Simulation summary

With DFT-HSE06, we obtain for Li6PO5Cl in F-43m a computed band gap of 7.32 eV.
With HISS+SOC, we obtain for BaMgAg2Al2 in P-3m1 a computed band gap of 0.00 eV.
With DFT-HSE06, we obtain for monoclinic PtZrHfS6 in Cm, no. 8 a computed band gap of 1.88 eV.
With AM05+U, we obtain for Cd3ZnSTe3 in R3m a computed band gap of 0.34 eV.
With r2SCAN-L, we obtain for scheelite VLuO4 (+1.2% (110) biaxial strain) a computed band gap of 2.53 eV. Measurements on unstrained VLuO4 (I41/amd) find a band gap of 3.76 eV (optical absorption).
Calculations on monoclinic BiIn2LaTe4 in P2/m, no. 10 ((001) biaxial strain, ε∥ = +3.6%, ε⊥ = 0) with DFT-r2SCAN (remark: doubtful: the gap is so narrow that the bands may be crossed or inverted) yield a computed band gap of 0.02 eV.
With MN15-L, we obtain for trigonal WZrN in P31m, no. 157 a computed band gap of 0.00 eV.
Calculations on rhombohedral RbICl2 in R-3m, no. 166 with HSE03 yield a computed band gap of 3.13 eV.